When H6 Rh2 Sr1 [Fd-3m, cubic] is calculated with DFT (r2SCAN), the average volume per atom is 9 Å^3/atom.

We ran hybrid DFT (HSE06) on Ag1 F6 K2 Na1 [Fm-3m, cubic] and found that its maximum local moment m_max is 1.03 μB, its magnetization is 0.00 T and its energy gain of the FM state over the most stable alternative spin configuration is -3 meV per magnetic atom.

When Cs1 F6 Ge1 K1 [P63mc, hexagonal] is calculated with DFT (r2SCAN), the magnetic moment per atom is 0.0 μB per atom.

When Cl3 Ni1 Rb1 [Pm-3m, cubic] is calculated with r2SCAN+rVV10, the average volume per atom is 22 Å^3/atom. In the lab, Cl3 Ni1 Rb1 (P63/mmc) shows a volume of 24.74 Å³/atom (diffraction).